{"formula": "D019 Co3W", "case": "+3% biaxial strain in the (10-10) plane", "xc": "r²SCAN", "remark": "without LO-TO splitting", "highest phonon wavenumber at q = 0 (without LO–TO splitting) [cm^-1]": 299}
{"formula": "CuCaTeF", "sg": "P4/nmm", "case": "+1.5% biaxial strain in the (001) plane, other dimensions held", "xc": "HSE", "remark": "without LO-TO splitting", "highest phonon wavenumber at q = 0 (without LO–TO splitting) [cm^-1]": 268}
{"formula": "AlGa2N2P", "sg": "Imm2", "xc": "PET-MAD-S 1.6 (machine-learned potential)", "remark": "without LO-TO splitting", "highest phonon wavenumber at q = 0 (without LO–TO splitting) [cm^-1]": 663}
{"formula": "SnMg3SrN4", "sg": "Cm", "xc": "HSE", "remark": "without LO-TO splitting", "highest phonon wavenumber at q = 0 (without LO–TO splitting) [cm^-1]": 729}
{"formula": "NiZr2Si2", "sg": "Immm", "xc": "GGA-PBEsol", "remark": "without LO-TO splitting", "highest phonon wavenumber at q = 0 (without LO–TO splitting) [cm^-1]": 394}
{"formula": "Sn2SSeTe2", "sg": "P3m1", "xc": "optB88-vdW", "remark": "without LO-TO splitting", "highest phonon wavenumber at q = 0 (without LO–TO splitting) [cm^-1]": 241}
{"formula": "NbIr", "sg": "P4/mmm", "case": "-1% uniaxial strain along [100]", "xc": "PET-OMAD-S (machine-learned potential)", "remark": "without LO-TO splitting", "highest phonon wavenumber at q = 0 (without LO–TO splitting) [cm^-1]": 208}
{"formula": "SnGeSeTe", "sg": "Pm", "xc": "SevenNet-l3i5 (machine-learned potential)", "remark": "without LO-TO splitting", "highest phonon wavenumber at q = 0 (without LO–TO splitting) [cm^-1]": 142}
{"formula": "3R-MoSe2", "case": "+0.75% uniaxial strain along [11-20]", "xc": "GFN1-xTB (tight binding)", "remark": "without LO-TO splitting", "highest phonon wavenumber at q = 0 (without LO–TO splitting) [cm^-1]": 289, "experiment": "MoSe2 (bilayer, P63/mmc): highest zone-centre phonon = 354 cm⁻¹ (few layers, 2 layers, 4 K, near-resonant Raman)"}
{"formula": "TaAlPb2O6", "sg": "Fm-3m", "case": "at 6 GPa", "xc": "SevenNet-0 (machine-learned potential)", "remark": "without LO-TO splitting", "highest phonon wavenumber at q = 0 (without LO–TO splitting) [cm^-1]": 855}
{"formula": "CsKCdO2", "sg": "C2/m", "xc": "GGA-PBEsol", "remark": "without LO-TO splitting", "highest phonon wavenumber at q = 0 (without LO–TO splitting) [cm^-1]": 498}
{"formula": "TaFeBa2O6", "sg": "Fm-3m", "case": "on the lattice of Ba2AlTaO6", "xc": "MACE-MPA-0 (machine-learned potential)", "remark": "without LO-TO splitting", "highest phonon wavenumber at q = 0 (without LO–TO splitting) [cm^-1]": 768}
{"formula": "InTl2CsCl6", "sg": "R3", "case": "on the lattice of CsK2InCl6", "xc": "HSE", "remark": "without LO-TO splitting", "highest phonon wavenumber at q = 0 (without LO–TO splitting) [cm^-1]": 269}
{"formula": "VZr2B4", "sg": "Immm", "case": "-2.4% biaxial strain in the (001) plane", "xc": "GGA-PBEsol", "remark": "without LO-TO splitting", "highest phonon wavenumber at q = 0 (without LO–TO splitting) [cm^-1]": 914}
{"formula": "BiAl2Sc2Sb", "sg": "I4mm", "xc": "PET-OMat-S (machine-learned potential)", "remark": "without LO-TO splitting", "highest phonon wavenumber at q = 0 (without LO–TO splitting) [cm^-1]": 291}
{"formula": "Be2Cd2S3Se", "sg": "Pmm2", "xc": "r²SCAN", "remark": "without LO-TO splitting", "highest phonon wavenumber at q = 0 (without LO–TO splitting) [cm^-1]": 561}
{"formula": "Zn2CdCaS4", "sg": "Amm2", "xc": "GGA-PBEsol", "remark": "without LO-TO splitting", "highest phonon wavenumber at q = 0 (without LO–TO splitting) [cm^-1]": 322}
{"formula": "Ag3CdPt6", "sg": "Pm", "xc": "GGA-PBEsol", "remark": "without LO-TO splitting", "highest phonon wavenumber at q = 0 (without LO–TO splitting) [cm^-1]": 213}
{"formula": "Ni3In2Se2", "sg": "R-3m", "case": "-0.75% biaxial strain in the (11-20) plane", "xc": "GGA-PBEsol", "remark": "without LO-TO splitting", "highest phonon wavenumber at q = 0 (without LO–TO splitting) [cm^-1]": 341}
{"formula": "Fe3SnGe2", "sg": "P6/mmm", "case": "-0.5% uniaxial strain along [11-20]", "xc": "SevenNet-l3i5 (machine-learned potential)", "remark": "without LO-TO splitting", "highest phonon wavenumber at q = 0 (without LO–TO splitting) [cm^-1]": 278}
{"formula": "Fe3MoSi2", "sg": "P4/mmm", "case": "+0.8% uniaxial strain along [001]", "xc": "MACE-MPA-0 (machine-learned potential)", "remark": "without LO-TO splitting", "highest phonon wavenumber at q = 0 (without LO–TO splitting) [cm^-1]": 312}
{"formula": "Al3GaP2Sb2", "sg": "R3m", "case": "+2.4% shear strain between [11-20] and [1-100]", "xc": "GGA-PBEsol", "remark": "without LO-TO splitting", "highest phonon wavenumber at q = 0 (without LO–TO splitting) [cm^-1]": 425}
{"formula": "LiNa2OCl", "sg": "P4/mmm", "xc": "GGA-PBEsol", "remark": "without LO-TO splitting", "highest phonon wavenumber at q = 0 (without LO–TO splitting) [cm^-1]": 675}
{"formula": "In2ScRbI6", "sg": "R3", "case": "on the lattice of RbYIn2I6", "xc": "GGA-PBEsol", "remark": "without LO-TO splitting", "highest phonon wavenumber at q = 0 (without LO–TO splitting) [cm^-1]": 190}
{"formula": "Ga5PAsSb3", "sg": "R3m", "case": "+0.5% uniaxial strain along [11-20]", "xc": "r²SCAN", "remark": "without LO-TO splitting", "highest phonon wavenumber at q = 0 (without LO–TO splitting) [cm^-1]": 345}
{"formula": "Mo2Sn2CGe3", "sg": "Pmm2", "xc": "GGA-PBEsol", "remark": "without LO-TO splitting", "highest phonon wavenumber at q = 0 (without LO–TO splitting) [cm^-1]": 607}
{"formula": "RbCsBr2F2", "sg": "I4mm", "xc": "r2SCAN+D3(BJ)", "remark": "without LO-TO splitting", "highest phonon wavenumber at q = 0 (without LO–TO splitting) [cm^-1]": 286}
{"formula": "ZnPdZr2", "sg": "P4/mmm", "xc": "GGA-PBEsol", "remark": "without LO-TO splitting", "highest phonon wavenumber at q = 0 (without LO–TO splitting) [cm^-1]": 205}
{"formula": "CuRu2Hf3", "sg": "P4/mmm", "xc": "HSE", "remark": "without LO-TO splitting", "highest phonon wavenumber at q = 0 (without LO–TO splitting) [cm^-1]": 216}
{"formula": "Al2SrC2", "sg": "P-3m1", "case": "+1% biaxial strain in the (0001) plane", "xc": "GGA-PBEsol", "remark": "without LO-TO splitting", "highest phonon wavenumber at q = 0 (without LO–TO splitting) [cm^-1]": 556}
{"formula": "K4SeSO6", "sg": "P3m1", "case": "-1% biaxial strain in the (0001) plane", "xc": "GGA-PBEsol", "remark": "without LO-TO splitting", "highest phonon wavenumber at q = 0 (without LO–TO splitting) [cm^-1]": 944}
{"formula": "ZrK2Br5I", "sg": "I4mm", "xc": "PET-MAD-S 1.6 (machine-learned potential)", "remark": "without LO-TO splitting", "highest phonon wavenumber at q = 0 (without LO–TO splitting) [cm^-1]": 230}